Computed values

Nb1 O4 Sb1 in Cmc2_1, ε_biax = -0.8% in the (001) plane by PET-MAD-S 1.6+D3(BJ) (machine-learned potential) → lowest optical phonon at the zone centre (negative if imaginary) 59.72 cm⁻¹
CsLiCu2Br4 (cesium lithium copper bromide) in I222, +1% [100] uniaxial strain, lateral dimensions fixed by PBEsol+D3(BJ) → calculated smallest direct gap 2.596 eV
MnFe2Pb3 in Cmmm by DFT-PBEsol → lowest optical phonon at the zone centre (negative if imaginary) 58.38 cm⁻¹
YScAl2N4 in C2/m by DFT (LDA) → volume 10.4 Å³/atom
Hf3TaN4 in Pmm2, +0.75% uniaxial strain along [100] by DFT-PBEsol → volume 11.2 Å³/atom
HfTi2SiC4 in P3m1, +1.6% biaxial strain in the (0001) plane by DFT-r2SCAN → lattice constant a 3.422 Å, lattice constant c 10.41 Å, density 5.510 g/cm³, mean distance to the nearest neighbour 1.991 Å, shortest distance from Si to its first shell of neighbours 1.845 Å, longest distance from Si to its first shell of neighbours 2.038 Å
Cu2 Ge1 S1 Te3 Zn1 in Cm, +2.4% strain applied along the [010] axis by PBEsol+D3 → calculated band gap 0.00 eV
Al2 Cd1 Ge1 N4 in I-42m by PET-OMat-S (machine-learned potential) → volume 12.0 Å³/atom
Ti-Hf-Ni compound TiHfNi in Fmmm, lattice fixed to that of TiTaNi by DFT-r2SCAN → phonon-limited resistivity at 300 K 82.8 μΩ cm
BaAuMg2Si (barium gold magnesium silicide) in I4mm by HSEsol → volume 23.9 Å³/atom
Sr-Au-Sn compound Sr2Au3Sn in R-3m by WC (remark: doubtful: it includes the strain energy of another functional's geometry) → formation energy -0.65 eV/atom
Ga5 P3 Sb2 in R3m, +0.8% strain applied along the [11-20] axis by DFT-r2SCAN → lowest optical phonon at the zone centre (negative if imaginary) 39.01 cm⁻¹
ZnGeP2 in P-4m2, +2% biaxial strain in the (001) plane by DFT-PBEsol → volume 20.0 Å³/atom; vs observed: unstrained ZnGeP2 (I-42d): volume = 20.05 Å³/atom (diffraction)
As1 P1 S3 in Pc by r2SCAN+D3(BJ) → density 2.907 g/cm³, mean distance to the nearest neighbour 2.156 Å, lattice constant a 4.340 Å, lattice constant b 9.592 Å, lattice constant c 11.87 Å, β of the conventional cell 110.9 °
Mg-Y-Zn compound MgY2Zn in Fm-3m by MACE-MPA-0 (machine-learned potential) → formation energy -0.20 eV/atom
CdHgTe2 (cadmium mercury telluride) in P-4m2, superlattice, 4/4 stacking by TPSSh → calculated band gap 0.46 eV
Ir-Pt-Cu compound IrPtCu in P4/nmm by DFT-HSE06 → volume 13.7 Å³/atom
Ca-Rh-Cu-Ga compound Ca2RhCuGa in Imm2, at 0.5 GPa by DFT-HSE06 (remark: without LO-TO splitting) → highest zone-center phonon frequency 234 cm-1
RbLuO2 (rubidium lutetium oxide) in P6_3/mmc by DFT-PBEsol → static dielectric constant 15.1
As1 Cu3 in Pm-3m, at 3 GPa by DFT-r2SCAN → volume 12.5 Å³/atom; vs observed: As1 Cu3 (P-3c1) at ambient pressure: volume = 13.48 Å³/atom (diffraction)
Ba-Pt-Al compound BaPtAl2 in R3m by HSEsol → calculated band gap 0.00 eV
La-Pd-In-Ga compound LaPdInGa2 in I-4m2, lattice fixed to that of LaPdHgGa2 by DFT-r2SCAN → calculated band gap 0.00 eV
Al1 As2 Ga2 P1 in I-4m2, +3% strain applied along the [100] axis by r2SCAN+D4 (remark: without LO-TO splitting) → highest zone-center phonon frequency 390 cm-1
Sc2N (scandium nitride) in I4_1/amd by DFT-HSE06 (remark: without LO-TO splitting) → highest zone-center phonon frequency 468 cm-1